Calculated properties

We ran DFT (r2SCAN) on Ag6Cu [R-3, rhombohedral] and found that its atomic volume is 16.5 Å^3/atom. We ran DFT-PBEsol on Sc8Pt6SnGe [Fmm2, orthorhombic] and found that its atomic volume is 18.7 Å^3/atom. We ran rev-vdW-DF2 on InAl2Se3 [C2/m] and found that its atomic volume is 26.7 Å^3/atom. In the lab, CoTeMoO6 (P21212) shows a volume of 13.04 Å³/atom (298 K, diffraction). When CoTeMoO6 [P21212] is calculated with r2SCAN+rVV10 (remark: not the ground state), the atomic volume is 12.8 Å^3/atom. When Rb2Na2MgCd3Bi4 [Fmm2, orthorhombic] is calculated with DFT-PBEsol, the atomic volume is 33.0 Å^3/atom. When FePt4Ni4 [I4/mmm] is calculated with r2SCAN+rVV10, the atomic volume is 12.8 Å^3/atom. Experiment gives BaAl2O4 (P6322) a volume of 14.88 Å³/atom (diffraction). When BaAl2O4 [Ama2, orthorhombic] is calculated with SevenNet-l3i5 (machine-learned potential), the atomic volume is 15.4 Å^3/atom. We ran r2SCAN+D3(BJ) on AuAsO4 [I-4, tetragonal] and found that its atomic volume is 13.3 Å^3/atom. We ran DFT-PBEsol on WInO4 [P21/c] and found that its atomic volume is 12.1 Å^3/atom. When NiSbAs [Pmn2_1, orthorhombic] is calculated with DFT (r2SCAN), the atomic volume is 18.6 Å^3/atom. Experimentally, ScVO4 (I41/amd) has a volume of 11.79 Å³/atom (296 K, diffraction). When zircon ScVO4 is calculated with PET-OMat-S (machine-learned potential), the atomic volume is 12.2 Å^3/atom. When HfTiAu8Zn6 [Cmmm, orthorhombic] is calculated with DFT (r2SCAN), the atomic volume is 16.3 Å^3/atom. Measurements on YAlO3 (P63/mmc) find a volume of 12.34 Å³/atom (diffraction). When YAlO3 [Imma, orthorhombic] is calculated with DFT-PBEsol, the atomic volume is 10.1 Å^3/atom. When CsAu2As [Cmcm, orthorhombic] is calculated with MACE-MPA-0+D3(BJ) (machine-learned potential), the atomic volume is 33.1 Å^3/atom. When CaMn2O8 [P-3m1, trigonal] is calculated with rVV10, the atomic volume is 14.5 Å^3/atom. We ran hybrid DFT (HSE06) on Co3Si2Ge2 [Cm, monoclinic] and found that its atomic volume is 12.9 Å^3/atom. We ran DFT (r2SCAN) on AcLaTl2Te4 [P2/m] and found that its atomic volume is 39.6 Å^3/atom. We ran MACE-MPA-0 (machine-learned potential) on RuNiAl [Cmcm, orthorhombic] and found that its atomic volume is 12.9 Å^3/atom. When Rb2PdF3Br [Amm2, orthorhombic] is calculated with hybrid DFT (HSE06), the atomic volume is 23.8 Å^3/atom. We ran DFT (r2SCAN) on Ba6Au3As2P [Immm, orthorhombic] and found that its atomic volume is 31.3 Å^3/atom. When Cr2Pd3Pt3 [Fmmm] is calculated with DFT-PBEsol, the atomic volume is 14.2 Å^3/atom. We ran TPSS on YbHO2 [P2_1/m, monoclinic] and found that its atomic volume is 10.4 Å^3/atom. As measured, CaWO4 (I41/a) has a volume of 13.02 Å³/atom (298 K, diffraction). When CaWO4 [I4_1/amd, tetragonal] is calculated with DFT (r2SCAN), the atomic volume is 15.0 Å^3/atom. We ran DFT-PBEsol on CuZnTe2 [P3m1, trigonal] and found that its atomic volume is 25.9 Å^3/atom.